Computed values

Calculations on CaMg3H8 (Immm) with PBEsol yield a density of 1.492 g/cc, an average nearest-neighbor distance of 1.957 angstrom, a cell length a of 6.354 angstrom, a unit-cell edge length b of 6.357 angstrom, a unit-cell edge length c of 6.671 angstrom and a mean nearest-neighbour (NN) distance of magnesium for a coordination number of 6 of 1.970 angstrom. With PBEsol, we obtain for MgH2WO5 (P-1) (remark: doubtful: it includes the strain energy of another functional's geometry) an enthalpy of formation of -1.99 eV atom⁻¹. With rev-vdW-DF2, we obtain for a (11-20)-oriented surface of TaGaC2 (R3m) (slab thickness = 8.6 Å) a conduction band minimum below the vacuum level of 4.03 eV. Calculations on a two-dimensional structure of ReSTe (P63mc) (N = 4 layers) with PBE (remark: doubtful) yield a WF of 2.90 eV. Calculations on a two-dimensional structure of AlSe (C2/m) (N = 5 layers) with r2SCAN+D3(BJ) yield a direction-averaged hole mass m_h (harmonic mean) of 0.746 mₑ. Calculations on Zn2HgCd2S5 (R3m) with r2SCAN+rVV10 yield an effective mass of electrons of 0.14 mₑ. Calculations on In6P3Sb2As (P31m) with PBEsol yield a K_0 of 54 GPa. Calculations on a (100)-oriented surface of HInO2 (Pmn21) (slab thickness = 8.1 Å) with PBE0@PBE yield a calculated smallest direct gap of 4.095 eV. When HInO2 (Pmn21) is measured, the optical gap is 3.7 eV (at an unstated temperature, by diffuse reflectance, on a powder). With PBEsol, we obtain for a (110)-oriented surface of CdAg (Pm-3m) (slab thickness = 7.0 Å) a specific surface energy of 0.86 J m-2. With PBE, we obtain for a neutral Pd interstitial in Pd (Fm-3m) (27-atom cell) a largest host-atom relaxation distance of 0.373 angstrom. Calculations on the neutral V_Na defect in NaBS2 (P21/c) (32-atom supercell, elemental reference states) with PBEsol yield a formation enthalpy of 3.24 eV. With LDA, we obtain for Al3CuNi (P3m1) (remark: doubtful: it includes the strain energy of another functional's geometry) an enthalpy of formation of -0.46 eV atom⁻¹. With LDA, we obtain for the (100) surface of Rb2PdTe2 (Immm) (7.9 Å film) an average nearest-neighbor distance of 2.883 angstrom, a slab thickness between the outermost nuclei of 6.700 angstrom and a min. internuclear distance of 2.483 angstrom. With HSE06@PBE, we obtain for a thin (100)-oriented layer of Ga2InP2As (film thickness ~8 Å, plane indexed on the ordered lattice) a calculated E_g of 1.93 eV. With HSE06@PBE, we obtain for SrHBr (P4/nmm) a calculated E_g of 5.00 eV. Calculations on Al substituting for Ga in KIn2Ga2 (I4/mmm) (25% Al) with r2SCAN yield an electronic density of states near the Fermi level (within about 0.4 eV) of 0.295 states/eV per atom. With PBE, we obtain for orthorhombic PtSi (Pnma) an average volume per atom of 15.4 Å3/atom. In the lab, it shows a volume of 14.79 Å³/atom (diffraction). With PBEsol, we obtain for chalcopyrite CuGaSe2 (I-42d) a cell length a of 5.590 angstrom, a unit-cell edge length c of 11.12 angstrom, a density of 5.568 g/cc, an average nearest-neighbor distance of 2.402 angstrom and a min. internuclear distance of 2.388 angstrom. Experimentally, CuGaSe2 (I-42d) has a = 5.596, c = 11.004 Å (chalcopyrite) and a density of 5.57 g/cm³ (chalcopyrite, 298 K). With PBE, we obtain for TaTiSr2O6 (P4/mmm) a cell length a of 4.010 angstrom and a unit-cell edge length c of 8.033 angstrom. Calculations on a (010)-oriented surface of InCa2 (Pnma) (slab thickness = 10.6 Å) with r2SCAN yield a WF of 3.12 eV. With SevenNet-l3i5+D3(BJ) (machine-learned potential), we obtain for the Si_As defect (next to 4 Ga) in GaInPAs (R3m) (1 out of 8) a ΔE_sub of 1.17 eV. With PBE, we obtain for InP a G_Hill of 31.26 GPa, a Young's modulus (Voigt–Reuss–Hill average) of 79.81 GPa, a single-crystal elastic constant C11 of 86.94 GPa, a single-crystal elastic constant C12 of 45.81 GPa, a single-crystal elastic constant C44 of 41.40 GPa and a ν (Hill average) of 0.277. Experimentally, it has a shear modulus of 34.3 GPa (isotropic average of measured elastic constants), a Young's modulus of 86 GPa, a C11 of 101.1 GPa, a C12 of 56.1 GPa, a C44 of 46 GPa (cubic ZnS structure) and a Poisson's ratio of 0.292 (isotropic average of measured elastic constants). Calculations on the (010) surface of Cd3SSeTe (Imm2) (4.4 Å film) with PW91 yield an ionization potential (IP) of 5.47 eV. Calculations on BaPbHf2O6 (I4mm) with LDA yield an orientationally averaged electronic relative permittivity ε_r,∞ of 5.414, a directionally averaged long-wavelength refractive index of 2.327 and a n_e − n_o of -0.027. Calculations on TeSeO6 (P21/c) with MACE-MPA-0+D3(BJ) (machine-learned potential) yield an average volume per atom of 11.2 Å3/atom. With HSE06@PBE, we obtain for monoclinic NbAlO4 a calculated E_g of 5.56 eV. With r2SCAN, we obtain for the Ga_Sn defect in SnBa2O4 (Pbam) (1 out of 4) a ΔE_sub of 1.36 eV. Calculations on Ru with PW91 yield an electronic density of states near the Fermi level (within about 0.2 eV) of 0.812 states/eV per atom and a mean Fermi speed of 6.729 10⁵ m/s. Calculations on a (110)-oriented surface of AgTi2 (I4/mmm) (slab thickness = 4.0 Å) with PBE yield a WF of 3.85 eV. With revPBE, we obtain for the (11-20) surface of ZrMoN2 (P-6m2) (5.5 Å film) an electronic density of states near the Fermi level (within about 0.2 eV) of 0.276 states/eV per atom. With SevenNet-0 (machine-learned potential), we obtain for a (0001)-oriented surface of δ-Al3Pd2 (slab thickness = 20.9 Å) a specific surface energy of 1.23 J m-2. Calculations on Ni2Pd2PtCoFe6 (Cm) with PET-OMat-S (machine-learned potential) yield a K_0 of 154 GPa.